| compound | space group | case | functional | result | measured |
|---|---|---|---|---|---|
| Cd2ZnSe3 | Imm2, no. 44 | - | DFT-PBEsol | cell volume per atom 26 Å3/atom | - |
| ordered ThNBr0.25Cl0.75 | I4mm, no. 107 | - | PET-MAD-S 1.6 (machine-learned potential) | polycrystalline transverse sound velocity 2.277 km/s; θD from the mean sound velocity 277.0 K | - |
| L10 CoPt | - | uniaxial [001] strain of -1% | LDA+SOC | electronic density of states near the Fermi level (within about 0.2 eV) 1.272 states/eV per atom; highest spin magnetic moment among all atomic sites 1.719 Bohr magnetons; max. abs. orbital moment on a single atom 0.086 Bohr magnetons | CoPt (P4/mmm): ordered moment = 1.7 μB (for Co, on a powder) |
| ordered Cd0.8Hg0.2S0.8Te0.2 | Imm2, no. 44 | -2% biaxial strain parallel to (001) | hybrid DFT (HSE06) | lowest zone-centre optic mode frequency (negative when imaginary) 28.40 cm^-1 | - |